## thallium cobalt trichloride (space group P63/mmc, no. 194), -2.4% biaxial strain in the (10-10) plane
r²SCAN results
maximum local spin moment: 2.597 μB

## PdEuGe3 (space group I4mm, no. 107)
N12 results
maximum local spin moment: 6.590 μB

## SnMnSr2O6 (space group I4/m, no. 87), on the lattice of Sr2TiSnO6
PBEsol results
maximum local spin moment: 2.546 μB

## FeRbSe2 (space group C2/c, no. 15)
GAM results
maximum local spin moment: 3.310 μB
measured: ordered moment 2.66 μB (powder, for Fe, neutron diffraction)

## nickel thiogallate (space group I-4, no. 82)
r²SCAN results
maximum local spin moment: 1.327 μB

## ilmenite NiTiO3 (space group R-3, no. 148)
WC results
remark: not the ground state
maximum local spin moment: 1.514 μB
measured: ordered moment 2.25 μB (powder, for Ni, neutron diffraction)

## CuSrO6I (space group P312, no. 149)
optB88-vdW+U results
maximum local spin moment: 0.901 μB

## RuNaF6 (space group R-3, no. 148)
r2SCAN+SOC results
maximum local spin moment: 2.184 μB
magnitude of the largest atomic orbital magnetic moment: 0.032 μB